Computed values

1. HgGeSe (P21/m), (010) surface, 7.9 Å film: HISS+SOC ionization potential 4.8 eV
2. In4Al3GaS6Se2, sheet: DFT (LDA) (remark: doubtful) ionization potential 6.5 eV
3. WMoS₂Te₂ (#10), 2D form, 3 monolayers: DFT (LDA) (remark: doubtful) ionization potential 4.0 eV
4. Pb₂CdSeTe₂(112̄0) surface (#156), 8.7 Å slab: WC ionization potential 4.8 eV
5. Hg2Zn2S3Te (P3m1), (11-20) surface, 6.1 Å film: r2SCAN+D4 ionization potential 5.7 eV
6. Ca₃STe₂(101̄0) surface (#194), 3.7 Å slab: DFT-PBEsol ionization potential 3.7 eV
7. PoHgSe2 (C2/m), sheet, 2 layers: rVV10 ionization potential 4.9 eV
8. SrSiO3 (Pna21), (010) surface, 5.6 Å film: DFT (LDA) ionization potential 5.1 eV
9. Cd₃SSeTe(100) surface (#44), 6.5 Å slab: DFT-r2SCAN ionization potential 5.6 eV
10. Li₃AcBi₂(112̄0) surface (#164), 9.5 Å slab: DFT (LDA) ionization potential 3.9 eV
11. SrAgBi(110) surface (#216), 7.5 Å slab: DFT-PBEsol ionization potential 3.9 eV
12. MgCd₂STe₂(010) surface (#44), 6.6 Å slab: HISS ionization potential 6.3 eV
13. PtSSe (#164), 2D form, 1L: r2SCAN+D3(BJ) (remark: doubtful) ionization potential 5.9 eV
14. Mg₂SiO₄ (magnesium orthosilicate) (#70), (001) facet, 10.8 Å slab: DFT-HSE06 ionization potential 7.9 eV
15. ScSbO₄(001) surface (#14), 5.3 Å slab: r2SCAN+D3(BJ) ionization potential 7.2 eV
16. HgGeSb₂(110) surface (#122), 11.2 Å slab: DFT-PBEsol ionization potential 4.5 eV
17. GeSe (germanium selenide) (#44), (100) facet, 11.3 Å slab: optB88-vdW ionization potential 5.3 eV [expt.: GeSe (orthorhombic layered, Pnma): ionisation energy 5.12 eV ((100) face, UPS)]
18. LiRhS2 (P-3m1), (10-10) surface, 12.4 Å film: TASK ionization potential 5.4 eV
19. KLiS(112̄0) surface (#194), 6.2 Å slab: DFT-PBEsol ionization potential 4.3 eV
20. Ba₄SbTe₂Cl(100) surface (#139), 13.7 Å slab: DFT-PBEsol ionization potential 3.3 eV
21. half-Heusler lithium magnesium nitride(110) surface, 5.3 Å slab: DFT-HSE06 ionization potential 4.5 eV
22. Ba₂SeTe(110) surface (#123), 10.1 Å slab: DFT-PBEsol ionization potential 4.3 eV
23. CaPb₂Te₃(010) surface (#71), 6.4 Å slab: r2SCAN+rVV10 ionization potential 4.7 eV
24. CdSnZnO₃(010) surface (#11), 4.4 Å slab: DFT (LDA) ionization potential 5.6 eV
25. K₂HgTe₂(001) surface (#12), 8.4 Å slab: HISS ionization potential 4.8 eV
26. Ga₄NP₂Sb(112̄0) surface (#156), 5.7 Å slab: DFT-PBEsol ionization potential 5.0 eV
27. Cu₂CdGeSSe₃(010) surface (#8), 16.0 Å slab: DFT-HSE06 ionization potential 6.0 eV
28. HfPt₂S₆ (#148), 2D form, 3 monolayers: DFT (LDA) ionization potential 6.2 eV
29. Pb₃S₂Br₂(110) surface (#12), 8.0 Å slab: DFT-HSE06 ionization potential 6.1 eV
30. AlB2PAs2 (Imm2), (100) surface, 3.5 Å film: HSE12s ionization potential 6.1 eV
31. In₄GaAsSb₄(100) surface (#119), 9.0 Å slab: DFT-r2SCAN ionization potential 4.8 eV
32. InScO₃(112̄0) surface (#160), 3.4 Å slab: DFT-r2SCAN ionization potential 5.9 eV